crystal & space group & system & functional & result \\
\hline
UNi3 & P-4m2 & - & DFT-r2SCAN & energy of formation -0.21 eV/atom \\
Cs2Ba4Ag2Au21 & R-3m & - & r²SCAN+rVV10 & bulk modulus 51 GPa \\
Y6Hf5N9 & R-3m & isolated O impurity & DFT-r2SCAN & heat of solution of O on N's site -7.10 eV; heat of solution of O on N's site at saturation -0.49 eV; change of volume by one atom of O on N's site -2.1 Å³ \\
Sr11Si4O19 & I-4m2 & - & DFT-HSE06 & theoretical least direct gap 3.77 eV \\
KNaCaLu4O8 & P2_1/m & - & DFT-HSE06 & theoretical least direct gap 5.55 eV \\
(001)-oriented CaTm2Ru2 surface & I4/mmm & - & DFT-r2SCAN & work function 2.79 eV \\
Cs2MgCl4 & Pnma & - & a hybrid's calculation of manganese's light (HSE06 ΔSCF on r²SCAN+U's structure, scaled to measurement) & energy of Mn²⁺'s emission 2.21 eV \\
ScIn(BO3)2 & R-3 & - & DFT-r2SCAN & net moment 0.00 μB/atom \\
Pt2Ga2Al & P3m1 & - & r²SCAN+rVV10 & shear modulus 66 GPa; Young's modulus 175 GPa \\
Li15Ni2Co15C64O64 & R3m & - & DFT-HSE06 & theoretical band gap 2.22 eV \\
NaPd7 & P6_3/mmc & - & DFT-r2SCAN & volume 15.2 Å³/atom \\
(10-10)-oriented NiAs-type RhTe surface & - & - & DFT-r2SCAN & work function 4.74 eV \\